DFT results

Task: estimate the PBEsol result for Zn replacing Al (Zn<sub>Al</sub>) in delafossite CuAlO<sub>2</sub> (space group R-3m) (doped at 1 in 7, biaxially strained by +0.8% in the (0001) plane).
Answer: substitution energy 4.79 eV

Q: What does PBE give for the (111) surface of Pd (space group Fm-3m) (film 9.0 angstroms in thickness)?
A: The work function is 5.31 eV.
As measured, it has a work function of 5.67 eV ((111) face, from a review of measurements).

Task: estimate the PBE result for P replacing Si (P<sub>Si</sub>) (site 1 of 5) in CSi<sub>9</sub> (space group I-4m2) (site fraction 1/45).
Answer: lattice constant a 3.727 Å, lattice constant c 26.27 Å, mean distance from the doped site to its 4 nearest neighbours 2.377 Å and change in volume per atom 0.361 %

Task: estimate the PBEsol result for the (001) surface of rutile GeO2 (space group P42/mnm) (5.8 Å film).
Answer: mean distance to the nearest neighbour 1.799 Å, distance between the film's outermost nuclei 5.769 Å and shortest distance between two atoms 1.799 Å

Task: estimate the PBE+D3(BJ) result for a sheet of Mg2H2O3 (space group P-3m1) (1 layer).
Answer: height between the outermost atoms 6.465 Å and lattice constant a 3.066 Å

Task: estimate the PET-MAD-S 1.6 (machine-learned potential) result for Ag substituting for Zn in ZnSiAs2 (space group R3m) (1 in 7).
Answer: substitution energy 1.57 eV

Task: estimate the PBEsol result for Fe<sub>2</sub>RhCo (space group Fm-3m).
Answer: bulk modulus 220 GPa

Q: What does HSE06@PBE give for the (11-20) surface of GaAlO<sub>3</sub> (space group R-3) (film 7.3 angstroms in thickness)?
A: The electron affinity is 4.31 eV.

Q: What does PBE give for Cu<sub>4</sub>TiP<sub>2</sub>As<sub>2</sub> (space group P4/mmm)?
A: The lattice constant a is 3.579 Å and the lattice constant c is 11.69 Å.

Task: estimate the PBE result for YPbPSe (space group P4/mmm).
Answer: energy of formation -1.00 eV/atom

Task: estimate the r2SCAN result for a neutral Hf vacancy defect (Vac<sub>Hf</sub>) (next to 1 C and 5 N) in Hf<sub>4</sub>CN<sub>3</sub> (space group Cmmm) (32-atom simulation cell).
Answer: mean outward shift of the defect site's first shell of neighbours 0.111 Å and largest shift of a host atom 0.128 Å

Q: What does HSEsol give for a neutral Na vacancy defect (Vac<sub>Na</sub>) (11-fold site) in Na<sub>6</sub>PBi (space group P-6m2) (24-atom simulation cell) (remark: doubtful: a missing or small moment may come from starting with too little spin, or none)?
A: The calculated gap between filled and empty levels is 0.000 eV, the net spin moment of the cell is 0.000 μB and the largest spin moment on one atom is 0.000 μB.

Q: What does r²SCAN+D3(BJ) give for a 2D sheet of WSSe (space group P-3m1) (1L nanosheet)?
A: The cleavage energy is 0.46 J/m2.

Task: estimate the LDA result for Si5C7 (space group Cm).
Answer: density of states within about 0.4 eV of the Fermi level 0.096 states/eV per atom

Q: What does PBE give for a neutral H interstitial in CsBr (space group I4/mmm) (under -1.5% of biaxial strain in the (001) plane, 32-atom cell)?
A: The net spin moment of the cell is 1 μB.

Q: What does PBE give for YScInN<sub>3</sub> (space group Imm2)?
A: The bulk modulus is 167 GPa.

Q: What does GLLB-SC give for a 2D sheet of Ge<sub>2</sub>SSe (space group P2<sub>1</sub>/m) (1L nanosheet)?
A: The hole mass (harmonic mean over directions) is 0.314 m_e.

Task: estimate the MACE-MPA-0+D3(BJ) (machine-learned potential) result for a neutral native P interstitial (P<sub>i</sub>) in Al<sub>5</sub>PAs<sub>4</sub> (space group R3m) (30-atom cell, chemical potentials of the pure elements).
Answer: defect formation energy 2.33 eV

Task: estimate the PBEsol result for HfSn<sub>3</sub>Se<sub>8</sub> (space group R-3m) (remark: doubtful).
Answer: density of states within about 0.4 eV of the Fermi level 0.243 states/eV per atom

Task: estimate the LDA result for a 2D sheet of 3R-NbSe<sub>2</sub> (space group R3m) (layer count 2).
Answer: density of states within about 0.2 eV of the Fermi level 0.856 states/eV per atom

Q: What does PBE give for Sn<sub>4</sub>GeSi<sub>4</sub>C<sub>3</sub> (space group Cm)?
A: The density of states within about 0.4 eV of the Fermi level is 0.152 states/eV per atom.

Q: What does PBE give for Al replacing Sn (Al<sub>Sn</sub>) (4-fold site) in Sn<sub>3</sub>N<sub>4</sub> (space group I4<sub>1</sub>/amd) (site fraction 1/12)?
A: The largest spin moment on one atom is 0.085 μB.

Task: estimate the PBEsol result for Fe2PtNi9 (space group P4/mmm).
Answer: lattice constant a 3.533 Å and lattice constant c 10.54 Å

Q: What does HSE06@PBE give for the (100) surface of SnGeO<sub>4</sub> (space group Cmmm) (film 9.7 angstroms in thickness)?
A: The ionization energy is 9.11 eV.